Simulation summary

NaLi2CuHfSe4 in P-42m
functional: r2SCAN meta-GGA
remark: doubtful
reciprocal of the direction-averaged inverse hole effective mass: 1.944 mₑ

Mg3O5Zn2 in R-3m, +1.5% strain applied along the [0001] axis
functional: DFT-LDA
reciprocal of the direction-averaged inverse hole effective mass: 1.152 mₑ

CaO6PbSn2 in P4/mmm
functional: DFT (PBE)
remark: doubtful
reciprocal of the direction-averaged inverse hole effective mass: 1.826 mₑ

Au3Na5O4 in I4/mmm
functional: DFT (PBE)
remark: doubtful: the gap is so narrow that the bands may be inverted
reciprocal of the direction-averaged inverse hole effective mass: 2.596 mₑ

t-hafnia
functional: optB88-vdW
remark: doubtful
reciprocal of the direction-averaged inverse hole effective mass: 1.257 mₑ

chalcopyrite copper aluminum sulfide
functional: PW91
reciprocal of the direction-averaged inverse hole effective mass: 0.732 mₑ
observed: hole mass = 1.1 m_e (single crystal, heavy holes, topmost valence band V1, from exciton translation mass 1.0-1.3, exciton reflectivity analysis)

InGaZnO4 in R3m
functional: r2SCAN meta-GGA
remark: doubtful
reciprocal of the direction-averaged inverse hole effective mass: 1.205 mₑ

AlN2Sc in P3m1
functional: DFT-LDA
reciprocal of the direction-averaged inverse hole effective mass: 2.682 mₑ

GeO6Si2 in C2
functional: PBE+SOC
remark: doubtful
reciprocal of the direction-averaged inverse hole effective mass: 3.443 mₑ

Cd2HfO4 in Pbam
functional: r2SCAN meta-GGA
remark: doubtful
reciprocal of the direction-averaged inverse hole effective mass: 1.237 mₑ

Al2MgO6Sn in R32
functional: DFT (PBE)
reciprocal of the direction-averaged inverse hole effective mass: 0.632 mₑ

AlGaO4Zn in R3m, [11-20], [1-100] shear strain component = +3.38%
functional: DFT-LDA
remark: doubtful
reciprocal of the direction-averaged inverse hole effective mass: 1.238 mₑ

O8Ti3Zr in C222, +1% strain applied along the [010] axis
functional: DFT (PBE)
remark: doubtful
reciprocal of the direction-averaged inverse hole effective mass: 2.797 mₑ

K3O8Ta in I-42m
functional: r²SCAN+D3(BJ)-ATM
remark: doubtful
reciprocal of the direction-averaged inverse hole effective mass: 3.792 mₑ

Ge2Sc2Te5 in P-3m1
functional: DFT-LDA
reciprocal of the direction-averaged inverse hole effective mass: 0.521 mₑ

GaAs in F-43m, on the lattice of GaP
functional: TASK
reciprocal of the direction-averaged inverse hole effective mass: 0.187 mₑ
observed: unstrained GaAs (F-43m): hole mass = 0.5 m_e (298 K)

HfO6Pb2Sn in P4/mmm
functional: DFT (PBE)
remark: doubtful
reciprocal of the direction-averaged inverse hole effective mass: 1.562 mₑ

tin(II) sulfide, nanosheet, biaxial in-plane strain ε = -0.75%
functional: DFT-LDA
reciprocal of the direction-averaged inverse hole effective mass: 0.150 mₑ

barium calcium tungstate in I4/m, ε_biax = -3% in the (110) plane
functional: vdW-DF
remark: doubtful
reciprocal of the direction-averaged inverse hole effective mass: 2.121 mₑ

GaIn3Se2Te2, nanosheet
functional: PBE+D3
reciprocal of the direction-averaged inverse hole effective mass: 0.241 mₑ

CdIn2Se4 in Aem2, on the lattice of ZnIn2Se4
functional: DFT (PBE)
remark: doubtful
reciprocal of the direction-averaged inverse hole effective mass: 0.565 mₑ

4H-zinc sulphide, ε_biax = +3% in the (0001) plane
functional: r2SCAN meta-GGA
reciprocal of the direction-averaged inverse hole effective mass: 0.440 mₑ
strain energy: 16.87 meV/atom
average in-plane normal stress (+ tensile, − compressive): 4.459 GPa
observed: unstrained ZnS (phase not stated): hole mass = 0.58 m_e (300 K, zincblende and wurtzite not distinguished)

Al2HfO6Sr in P4/mmm
functional: r²SCAN+rVV10
reciprocal of the direction-averaged inverse hole effective mass: 1.736 mₑ
G_Hill: 151.2 GPa
E_VRH: 369.1 GPa
elastic stiffness c11: 394.9 GPa
elastic stiffness c12: 152.7 GPa

MgZn2O3 in R3, at 15 GPa
functional: DFT (PBE)
reciprocal of the direction-averaged inverse hole effective mass: 0.784 mₑ

AlB5N4P2 in Cm
functional: rev-vdW-DF2
remark: doubtful
reciprocal of the direction-averaged inverse hole effective mass: 0.452 mₑ

magnesium metatitanate in P4mm
functional: mBJ
remark: doubtful
reciprocal of the direction-averaged inverse hole effective mass: 1.579 mₑ

GaInS2, nanosheet, in the unit cell of InGaSe2
functional: DFT (PBEsol)
remark: doubtful
reciprocal of the direction-averaged inverse hole effective mass: 2.287 mₑ

GaO4TlZn in R3m
functional: vdW-DF-cx
remark: doubtful
reciprocal of the direction-averaged inverse hole effective mass: 1.964 mₑ

Sn3SiO8 in P2/m, on the lattice of Sn3GeO8
functional: DFT (PBE)
reciprocal of the direction-averaged inverse hole effective mass: 1.794 mₑ

H2O4YYb in Pm
functional: DFT (PBEsol)
remark: doubtful
reciprocal of the direction-averaged inverse hole effective mass: 1.388 mₑ

orthorhombic GeS in Pnma
functional: DFT-LDA
remark: doubtful
reciprocal of the direction-averaged inverse hole effective mass: 0.494 mₑ
observed: hole mass = 2.44 m_e (orthorhombic layered, along c, 77 K, ARPES)

Rb4Si2GeCS2 in Cm, +0.8% uniaxial strain along [100]
functional: GLLB-SC
remark: doubtful
reciprocal of the direction-averaged inverse hole effective mass: 2.075 mₑ